{"formula": "Cs2IrNiO6", "sg": "P-3m1", "xc": "DFT-r2SCAN", "maximum atomic magnetic moment μ_max [μ_B]": 1.06, "μ_0M_s [T]": 0.00, "magnetic energy difference ΔE = E_other − E_FM (lowest-energy other order) [meV per magnetic atom]": -21}
{"formula": "V3O5 (trivanadium pentoxide)", "sg": "P-1", "xc": "r2SCAN+U", "maximum atomic magnetic moment μ_max [μ_B]": 1.53, "μ_0M_s [T]": 0.71, "experiment": "V3O5 (P2/c): ordered moment 0.67 μB (for V, 1.5 K, neutron powder diffraction)"}